First-principles data

We ran optB88-vdW on ilmenite-type TiCoO3 (remark: without LO-TO splitting) and found that its highest optical phonon frequency at Γ is 645 cm⁻¹. In experiments on it, the highest zone-centre phonon is 695 cm⁻¹ (powder, Raman spectroscopy).